{"compound": "Nb1 O4 Y1", "space_group": "P4̄m2, #115", "system": "at 8 GPa", "expt.": "Nb1 O4 Y1 (C2/c) at ambient pressure: band gap 4.4 eV (transmittance)", "method": "GW (G0W0 from PBE)", "calculated band-gap energy [eV]": 2.7}
{"compound": "Mg2CrMoO8", "space_group": "Amm2", "method": "DFT-PBE", "electron effective mass m* [m_e]": 3.40}
{"compound": "SnWO5", "space_group": "Pmma", "system": "-2.4% biaxial strain in the (001) plane", "method": "DFT-PBE", "DOS within ~0.4 eV of E_F [states/eV per atom]": 0.130}
{"compound": "Sn1 Te4 Zr1", "space_group": "P3̄m1, #164", "method": "r²SCAN+D3(BJ)", "lattice parameter a [Å]": 4.051, "unit cell dimension c [Å]": 13.45, "density [g/cm^3]": 6.255, "mean nearest-neighbour distance [Å]": 2.923, "minimum first-shell distance around Sn [Å]": 2.930, "maximum distance from Sn to its first-shell neighbors [Å]": 2.930}
{"compound": "zinc-blende ZnS", "space_group": "F-43m", "system": "-1.5% biaxial strain in the (110) plane", "method": "PET-OMat-S (machine-learned potential)", "energy difference ΔE with respect to the unstrained lattice [meV/atom]": 3.867, "mean in-plane stress σ_∥ (positive = tensile) [GPa]": -2.070}
{"compound": "GaSb-I", "system": "uniaxial strain ε = +3% along [111]", "expt.": "unstrained GaSb (diamond-like, F-43m): a = 6.095 Å; unstrained GaSb (sphalerite, F-43m): density 5.619 g/cm³", "method": "DFT (LDA)", "lattice parameter a [Å]": 6.085, "density [g/cm^3]": 5.650, "mean nearest-neighbour distance [Å]": 2.626, "minimum first-shell distance around Sb [Å]": 2.626, "maximum distance from Sb to its first-shell neighbors [Å]": 2.662, "average lateral strain [%]": -0.515}
{"compound": "Ni", "space_group": "Fm-3m", "expt.": "C12 147 GPa (cubic, single crystal, 298 K), C44 118.5 GPa (single crystal, 298 K, demagnetised), ordered moment 0.6 μB (fcc, for Ni, 0 K, neutron diffraction), Poisson's ratio 0.31 (fcc, 298 K), longitudinal speed of sound 6.04 km/s (polycrystal, 295 K), transverse speed of sound 3 km/s (polycrystal, 295 K)", "method": "DFT-PBEsol", "elastic constant C12 [GPa]": 183.1, "elastic constant C44 [GPa]": 148.9, "maximum local spin moment [Bohr magnetons]": 0.653, "Poisson's ratio (Voigt–Reuss–Hill average)": 0.296, "speed of sound (longitudinal, polycrystalline) [km/s]": 6.282, "speed of sound (shear waves, polycrystal) [km/s]": 3.384}
{"compound": "Ag1 Co2 Cu1", "space_group": "P6̄m2, #187", "method": "PET-OMat-S (machine-learned potential)", "formation energy per atom [eV atom⁻¹]": 0.3}
{"compound": "Bi1 I6 Sb1", "system": "isolated sheet", "method": "DFT (LDA)", "remark": "without LO-TO splitting", "maximum zone-center phonon frequency (no LO-TO splitting) [cm-1]": 172}
{"compound": "Si1 Zr1", "space_group": "Cmmm, #65", "method": "DFT (LDA)", "DOS within ~0.2 eV of E_F [states/eV per atom]": 0.460, "Fermi-surface average of v_F [10⁵ m/s]": 4.875}
{"compound": "ordered Al₀.₇₅Ga₀.₂₅Sb₀.₅As₀.₅", "space_group": "Cmm2, #35", "method": "DFT (LDA)", "electron effective mass m* [m_e]": 0.12}
{"compound": "Ag2 In2 Sn1", "space_group": "Cm, #8", "method": "DFT-PBE", "formation energy per atom [eV atom⁻¹]": 0.0}